compound	space group	functional	volume [Å³/atom]	experiment
Nb$_{3}$WS$_{8}$	R3m	r2SCAN+rVV10	19.2	-
Ba$_{4}$GaSi$_{3}$	Pmm2	r²SCAN	32.7	-
NbBiBaO₆	P3̄1c	r²SCAN	16.6	-
CaMg2Ag4Al	R-3m	r²SCAN	19.9	-
H₃NiO₇STb	No. 19	r2SCAN+U	10.3	volume = 10.25 Å³/atom (223 K, diffraction)
Hf$_{2}$V$_{3}$Ga	R$\bar{3}$m	r²SCAN	16.8	-
Sr$_{2}$PtSn$_{6}$	P$\bar{3}$m1	r²SCAN	26.9	-
BeSeO3·H2O	P212121	r²SCAN	10.3	-
ordered RbSr$_{0.5}$Ca$_{0.5}$As	P$\bar{4}$m2	r2SCAN+rVV10	36.6	-
ordered TiFeCoGa$_{0.5}$Al$_{0.5}$	P$\bar{4}$m2	r²SCAN	11.9	-
NbPdGe	Pnma	r²SCAN	15.9	-
Mn$_{2}$RhGe	F$\bar{4}$3m	r²SCAN	14.0	-
Cs$_{2}$NaLuAt$_{6}$	Fm$\bar{3}$m	r2SCAN+rVV10	47.1	-
ScCeRbSe₅	Cmcm	r2SCAN+rVV10	27.5	-
Sr$_{3}$MgGe$_{2}$O$_{8}$	C2/c	r²SCAN	13.6	-
Ca$_{7}$SBr$_{12}$	R$\bar{3}$	r2SCAN+rVV10	31.9	-
AgCu$_{2}$NbSe$_{4}$	P$\bar{4}$2m	r2SCAN+rVV10	24.1	-
CaIr$_{2}$AlSi	P4/nmm	r²SCAN	17.2	-
Sc4CoBi	C2/c	r²SCAN	22.6	-
Ag7Au4Sb	C2/m	r²SCAN	18.0	-
FrAlO2	Fd-3m	r²SCAN	17.2	-
Sr$_{2}$Rh$_{2}$Si	C2/c	r²SCAN	22.6	-
LaYGa	Pnma	r²SCAN	29.1	-
LiHgCdF$_{6}$	P312	r²SCAN	13.4	-
CsSb$_{2}$Se$_{4}$	P$\bar{1}$	r2SCAN+rVV10	31.1	-
Ag4Zn3	I4/mmm	r²SCAN	15.8	-
Mn$_{7}$Sb(PO$_{4}$)$_{12}$	P1	r2SCAN+U	11.5	-
Zr$_{5}$Zn$_{2}$	C2/c	r²SCAN	20.5	-
C10H6CdN12	I41/amd	r2SCAN+rVV10	11.7	-
Cu$_{2}$PtSi	Immm	r²SCAN	12.7	-
La3Pd2Si3	Cmcm	r²SCAN	23.4	-
SrBi(CO3)2	C2/c	r²SCAN	13.5	-